Computed values

InB2Sb3 (P3m1, No. 156), pressurized to 1.5 GPa
functional: DFT (r2SCAN)
average volume per atom: 22.5 Å³/atom

TaNbC2 (Pmm2, No. 25)
functional: DFT (LDA)
average volume per atom: 11.1 Å³/atom

ScInSiGeO7 (P1, No. 1), biaxially strained by -1.2% in the (001) plane
functional: DFT (PBEsol)
average volume per atom: 12.1 Å³/atom

Sr2ZnMoO6 (Fm-3m)
functional: PET-OMat-S (machine-learned potential)
average volume per atom: 12.9 Å³/atom
experimental value: Sr2ZnMoO6 (I4/m): volume 12.46 Å³/atom (diffraction)